| Compound | Symmetry | Case | Method | Remark | Result | experiment |
|---|---|---|---|---|---|---|
| Mn<sub>3</sub>Sn | Pm-3m | - | r2SCAN+rVV10 | not the ground state | average volume per atom 16 Å³/atom | Mn3Sn (P63/mmc): volume 15.77 Å³/atom (diffraction) |
| AgCdI<sub>3</sub> | C2/m | - | DFT-LDA | - | calculated band gap 1.5 eV | - |
| In<sub>2</sub>Ga<sub>2</sub>P<sub>3</sub>Sb | Cmm2 | - | r2SCAN meta-GGA | without LO-TO splitting | ω<sub>max</sub>(Γ) 326 1/cm | - |
| BaSi2 | P4332 | +2% biaxial strain in the (111) plane | DFT (PBEsol) | - | ΔE vs. the undeformed cell 7.724 meV per atom; mean in-plane normal stress in the tension-positive convention 2.460 GPa | - |
| CdHg3ZnS5 | R3m | at 2 GPa | PET-OMat-S (machine-learned potential) | - | lowest optical-branch frequency at the BZ center (negative for an imaginary mode) 20.80 1/cm | - |
| In<sub>4</sub>GaBSb<sub>6</sub> | C222 | - | DFT (PBEsol) | - | calculated band gap 0.0 eV | - |
| BiSAt | P2<sub>1</sub>/m | [100] axis strained uniaxially by +4.5% | rVV10 | - | lowest optical-branch frequency at the BZ center (negative for an imaginary mode) 34.83 1/cm | - |
| MgAu2GeS2Se2 | C2 | - | PBEsol+SOC | - | calculated band gap 1.0 eV | - |